Simulation summary

Compound	Space group	Method	Volume [Å³ per atom]	expt.
SrCaHfBiO6	Cm	r2SCAN	14.2	-
Pd2Cu5	C2/m, No. 12	PBEsol	12.4	-
Mg3Tl2Ga3	C2/m, No. 12	MACE-MPA-0 (machine-learned potential)	22.5	-
TlSe-type In0.5Ga0.5Te	I4/mcm, No. 140	MS1	30.3	-
Al4NP2As	Pmm2, No. 25	PET-OMAD-S (machine-learned potential)	17.8	-
Li2TlCl3	P-4m2, No. 115	WC	23.1	-
Mg2Cd2PdPtCu6	R3m, No. 160	r2SCAN	14.9	-
Cu2HgGeTe4	Pmn21, No. 31	r2SCAN	28.7	-
Ta2NbW2Mo	I4mm, No. 107	r2SCAN	16.8	-
ZrNi2Te3	P21/m, No. 11	r²SCAN+D3(BJ)	23.5	-
HgZn2S3	P3m1, No. 156	HSE06	21.8	-
CdZnSeTe	Cc, No. 9	HSE06	28.8	-
GeO2	C2/m, No. 12	PBEsol	9.9	GeO2 (P42/mnm): volume = 9.22 Å³/atom (diffraction)
Sr3Mg2Au3Sn	Amm2, No. 38	r2SCAN	26.4	-
Cs2I3Br	Cm	CAM-B3LYP	59.2	-
IrRh3Al12	Imm2, No. 44	PBEsol	15.2	-
Li3Ge	Immm	MACE-MPA-0 (machine-learned potential)	15.1	-
Mo2TaNbAs6	Cm, No. 8	r2SCAN	18.5	-
δ-VN	-	optPBE-vdW	8.8	volume = 8.82 Å³/atom (293 K, diffraction)
Ca4GeTe4S	I4	TPSS	30.2	-
UCu2Ge2	I4/mmm, No. 139	CHGNet 0.3.0 (machine-learned potential)	16.9	-
Ca5N2S2	C2/m, No. 12	vdW-DF3-opt2	20.3	-
MgSn3PbSe5	Cm	SevenNet-l3i5 (machine-learned potential)	27.1	-
B4P2AsSb	R3m	PBEsol	13.6	-